Crystal & Symmetry & System & lab value & Method & Remark & Result \\
\hline
Cd2Sn5S7 & R3m & - & - & MACE-MPA-0 (machine-learned potential) & without LO-TO splitting & maximum zone-center phonon frequency (no LO-TO splitting) 272 cm^-1 \\
Ca3WO6 & Fm-3m & at 3 GPa & Ca3WO6 (P21/c) at ambient pressure: volume 12.91 Å³/atom (diffraction) & LDA & - & cell volume per atom 12.8 Å³/atom \\
C16H10ZnN4S4 & C2 & - & - & r2SCAN+D3(BJ) & - & shortest H nearest-neighbour distance 1.082 Å; largest H–ligand distance in the first coordination shell 1.083 Å \\
PdAlCl6 & P-1 & - & - & GAM & doubtful: the average over energy may be far from the value at the Fermi level itself, and can even change the other way & density of states N(E) averaged over approximately EF ± 0.2 eV 0.654 states/eV per atom \\
ordered AlSe0.5S0.5 & R3m & - & - & r2SCAN+D3(BJ) & - & ΔEf -0.92 eV atom⁻¹ \\
MnPtO3 & R-3 & - & - & PBEsol & - & cell volume per atom 11.1 Å³/atom \\
BaCu3Si & P4/nmm & - & - & r2SCAN & - & bulk elastic modulus 71 GPa \\
Tl2NaLaF6 & I4/m & - & - & DD-PBE0 & - & calculated Eg (direct) 6.528 eV \\
PdPt3Si4 & P-1 & - & - & AM05 & - & density of states N(E) averaged over approximately EF ± 0.4 eV 0.250 states/eV per atom \\
PtCo3Ge2 & P-6m2 & - & - & N12 & - & cell volume per atom 12.3 Å³/atom \\
LaBi & Pm-3m & - & LaBi (NaCl type, Fm-3m): formation enthalpy -53 kcal/mol & HSE06 & doubtful: it includes the strain energy of another functional's geometry & ΔEf -1.01 eV atom⁻¹ \\
LiTiCoSn & F-43m & - & - & LDA & - & CBM effective mass 4.98 m₀ \\
V2Pd & Cmcm & - & - & r2SCAN & - & cell volume per atom 13.7 Å³/atom \\
Cu2CdSnTe4 & I-42m & +3% uniaxial strain parallel to [100] & - & r2SCAN & doubtful: the gap is so narrow that the bands may be crossed or inverted & calculated Eg (direct) 0.088 eV \\
ZrS2O6 & P-3m1 & - & - & SevenNet-l3i5+D3(BJ) (machine-learned potential) & - & ΔEf -1.90 eV atom⁻¹ \\
RhCo4Ni & P3m1 & - & - & MACE-MPA-0 (machine-learned potential) & - & cell volume per atom 11.7 Å³/atom \\